Computed values

When AgInTe2 [I-42d] is calculated with PBEsol+D3, the volume is 31.7 Å³/atom. In experiments on AgInTe2 (I-42d), the volume is 33.02 Å³/atom (diffraction).

We ran rev-vdW-DF2 on CrBi3Se6S2 [C2/m] (remark: doubtful: it relaxed to a cell whose proportions differ from the given one's by over 8%) and found that its net magnetic moment is 0.11 μB/atom.